First-principles data

crystal, symmetry, case, functional, remark, result, measured
ordered Cd0.5Hg0.5Te, P3m1, uniaxial strain ε = +1% along [11-20], DFT (PBEsol), -, lattice constant a 4.586 Å; lattice constant c 7.511 Å; density 6.844 g/cm³; mean distance to the nearest neighbour 2.814 Å; shortest distance from Te to its first shell of neighbours 2.811 Å; longest distance from Te to its first shell of neighbours 2.825 Å, -
wurtzite AlSb, -, "biaxial ε∥ = -3%, (0001) plane", DFT (PBEsol), -, lattice constant a 4.218 Å; lattice constant c 7.275 Å; density 4.406 g/cm³; mean distance to the nearest neighbour 2.622 Å; shortest distance from Sb to its first shell of neighbours 2.622 Å; longest distance from Sb to its first shell of neighbours 2.666 Å, "unstrained AlSb (cubic, F-43m): density = 4.26 g/cm³ (298 K)"
NiWO4, P2/c, NSP calculation, DFT (r2SCAN), -, lattice constant a 4.518 Å; lattice constant b 5.591 Å; lattice constant c 4.891 Å; density 8.240 g/cm³; mean distance to the nearest neighbour 1.885 Å, "NiWO4 (monoclinic wolframite, P2/c): a = 4.599, c = 4.907 Å (diffraction, on the paper's own axes)"
Ta5MoN6, P-6m2, "biaxial ε∥ = +1.2%, (0001) plane", DFT (r2SCAN), -, lattice constant a 2.971 Å; lattice constant c 17.14 Å; density 13.74 g/cm³; mean distance to the nearest neighbour 2.230 Å; shortest distance from Mo to its first shell of neighbours 2.217 Å; longest distance from Mo to its first shell of neighbours 2.217 Å, -
Bi2RuFeO6, R3, +1.6% biaxial strain in the (0001) plane, DFT (PBE), -, lattice constant a 5.755 Å; lattice constant c 13.52 Å; density 8.618 g/cm³; mean distance to the nearest neighbour 2.099 Å; shortest distance from Fe to its first shell of neighbours 2.001 Å; longest distance from Fe to its first shell of neighbours 2.196 Å, -
YGe3, Cmcm, "biaxial ε∥ = -1%, (001) plane", DFT (r2SCAN), -, lattice constant a 3.984 Å; lattice constant b 20.89 Å; lattice constant c 3.921 Å; density 6.244 g/cm³; mean distance to the nearest neighbour 2.598 Å; shortest distance from Ge to its first shell of neighbours 2.460 Å, -
antifluorite Na2O, -, -, DFT (PBE), -, lattice constant a 5.594 Å; density 2.352 g/cm³; mean distance to the nearest neighbour 2.422 Å; shortest distance from Na to its first shell of neighbours 2.422 Å; longest distance from Na to its first shell of neighbours 2.422 Å, "a = 5.56 Å (fcc, 298 K), density = 2.36 g/cm³"
La2Ti2O5S, P4/mmm, -, DFT (PBEsol), -, lattice constant a 3.945 Å; lattice constant c 8.632 Å; density 6.001 g/cm³; mean distance to the nearest neighbour 2.151 Å, -
MnI2, -, "2D slab, -2% uniaxial strain along the shortest lattice vector", DFT (PBEsol), -, lattice constant a 3.963 Å; lattice constant b 7.081 Å; mean distance to the nearest neighbour 2.830 Å; height between the outermost atoms 3.282 Å; shortest distance from I to its first shell of neighbours 2.830 Å; longest distance from I to its first shell of neighbours 2.876 Å, -
TaW5N6, Pm, "biaxial ε∥ = +0.8%, (001) plane", DFT (r2SCAN), -, lattice constant a 5.816 Å; lattice constant b 2.894 Å; lattice constant c 7.567 Å; density 15.70 g/cm³; mean distance to the nearest neighbour 2.180 Å; shortest distance from W to its first shell of neighbours 2.157 Å, -
Cu2SiO4, I-42m, -, DFT (r2SCAN), not the ground state, lattice constant a 5.072 Å; lattice constant c 6.218 Å; density 4.550 g/cm³; mean distance to the nearest neighbour 1.727 Å, -
InGa4AlSb6, Cm, -, DFT (PBE), -, lattice constant a 14.75 Å; lattice constant b 4.447 Å; lattice constant c 12.58 Å; density 5.122 g/cm³; mean distance to the nearest neighbour 2.703 Å; β of the conventional cell 115.2 °, -
ordered In0.75Ga0.25Se, P3m1, uniaxial strain ε = +1% along [1-100], PBE+D3(BJ), -, lattice constant a 3.991 Å; lattice constant c 16.56 Å; density 5.343 g/cm³; mean distance to the nearest neighbour 2.618 Å; shortest distance from Ga to its first shell of neighbours 2.540 Å; longest distance from Ga to its first shell of neighbours 2.628 Å, -
YScSi2O7, C2, +3.6% biaxial strain in the (001) plane, DFT (r2SCAN), -, lattice constant a 6.958 Å; lattice constant b 8.992 Å; lattice constant c 4.528 Å; density 3.631 g/cm³; mean distance to the nearest neighbour 1.735 Å; shortest distance from Sc to its first shell of neighbours 2.138 Å, -
ordered Ga0.5Al0.5Bi, P-4m2, uniaxial strain ε = -1% along [001], DFT (PBE), -, lattice constant a 4.581 Å; lattice constant c 6.357 Å; density 6.405 g/cm³; mean distance to the nearest neighbour 2.787 Å; shortest distance from Bi to its first shell of neighbours 2.786 Å; longest distance from Bi to its first shell of neighbours 2.790 Å, -
CuInPCl, I212121, -, DFT (PBEsol), -, lattice constant a 5.680 Å; lattice constant b 5.943 Å; lattice constant c 10.73 Å; density 4.488 g/cm³; mean distance to the nearest neighbour 2.338 Å; shortest distance from P to its first shell of neighbours 2.203 Å, -